Within PET-OMAD-S (machine-learned potential), InGa₄P₂As₃ in R3m is found to have an average volume per atom of 23 A^3/atom. Mg₅SeTe₄ in I-4m2 (-3% biaxial strain in the (001) plane) was studied in PET-OMAD-S (machine-learned potential), where its average volume per atom equals 31 A^3/atom. KInI₂ in R3m was studied in DFT-PBEsol, where its average volume per atom equals 42 A^3/atom. Within DFT (LDA), L21 TiCu₂Al is found to have an average volume per atom of 13 A^3/atom. Experiment gives TiCu2Al (Fm-3m) a volume of 13.66 Å³/atom (diffraction). In3AlSb2As2 in C2 was studied in vdW-DF3-opt1, where its average volume per atom equals 30 A^3/atom. Within DFT-HSE06, NbW2B6 in R-3m is found to have an average volume per atom of 9 A^3/atom. In2NAs in P3m1 (-3% biaxial strain in the (10-10) plane) was studied in PET-MAD-S 1.6 (machine-learned potential), where its average volume per atom equals 21 A^3/atom. MgAsSe₃ in R-3 was studied in HSE06+D3, where its average volume per atom equals 25 A^3/atom. Within DFT-PBEsol, SbRhF₆ in R-3 is found to have an average volume per atom of 15 A^3/atom. Within MACE-MPA-0 (machine-learned potential), CaSc₂ZrO₆ in R3 is found to have an average volume per atom of 13 A^3/atom. HfPdNiGa in F-43m was studied in DFT-r2SCAN, where its average volume per atom equals 15 A^3/atom. Within DFT-r2SCAN, Ti₂InC MAX phase is found to have an average volume per atom of 15 A^3/atom. Hf₂Mo in I4/mmm was studied in DFT-r2SCAN, where its average volume per atom equals 20 A^3/atom. Sr₄Mg₂Sb₃As in Cm was studied in mBEEF, where its average volume per atom equals 33 A^3/atom. Hf₂CoPdGe₂ in P3m1 was studied in DFT (LDA), where its average volume per atom equals 16 A^3/atom. Cd₂ZrN₂ in P-3m1 was studied in DFT-PBEsol, where its average volume per atom equals 14 A^3/atom. Within DFT-PBEsol, zinc-blende BP in F-43m (+1% uniaxial strain along [110]) is found to have an average volume per atom of 12 A^3/atom. Experimentally, unstrained BP (F-43m) has a volume of 11.77 Å³/atom (diffraction). Within DFT-r2SCAN, Fr2Na3I2Cl3 in Cm is found to have an average volume per atom of 37 A^3/atom. GaAlN₂ in P4/nmm was studied in revTPSS, where its average volume per atom equals 9 A^3/atom. Within PET-OMat-S (machine-learned potential), In₇Sn₂ in P-31m (+1.6% biaxial strain in the (11-20) plane) is found to have an average volume per atom of 28 A^3/atom. HfTiMoZn in F-43m was studied in DFT-PBEsol, where its average volume per atom equals 16 A^3/atom. Within DFT-PBEsol, VIr in P2₁/m is found to have an average volume per atom of 13 A^3/atom. In experiments on VIr (P4/mmm), the volume is 13.79 Å³/atom (diffraction). Within rVV10, InSbGeS₄ in R3m is found to have an average volume per atom of 23 A^3/atom. K2Mg2AsP in P21/m (2 + 2 superlattice) was studied in DFT (LDA), where its average volume per atom equals 24 A^3/atom. Hg4Se3Te in R3m was studied in r2SCAN+SOC, where its average volume per atom equals 31 A^3/atom. Al₄SiC₄ in P6₃mc (+1.5% uniaxial strain along [11-20]) was studied in PET-OMat-S (machine-learned potential), where its average volume per atom equals 11 A^3/atom. In experiments on unstrained Al4SiC4 (P63mc), the volume is 11.20 Å³/atom (298 K, diffraction). GeSiC in P3m1 was studied in DFT-HSE06, where its average volume per atom equals 14 A^3/atom. Within r2SCAN+rVV10, RhPt₃ in Pmmm is found to have an average volume per atom of 15 A^3/atom. TaNb₅Co₂ in I4/mmm was studied in DFT-PBEsol, where its average volume per atom equals 16 A^3/atom. AuBS₂ in I-42d was studied in DFT-r2SCAN, where its average volume per atom equals 16 A^3/atom. Within DFT-HSE06, Sc₃Se₂S₂ in C2/m (+1% biaxial strain in the (001) plane) is found to have an average volume per atom of 21 A^3/atom. RbGaGeBrCl₅ in P1 was studied in DFT-PBEsol, where its average volume per atom equals 30 A^3/atom.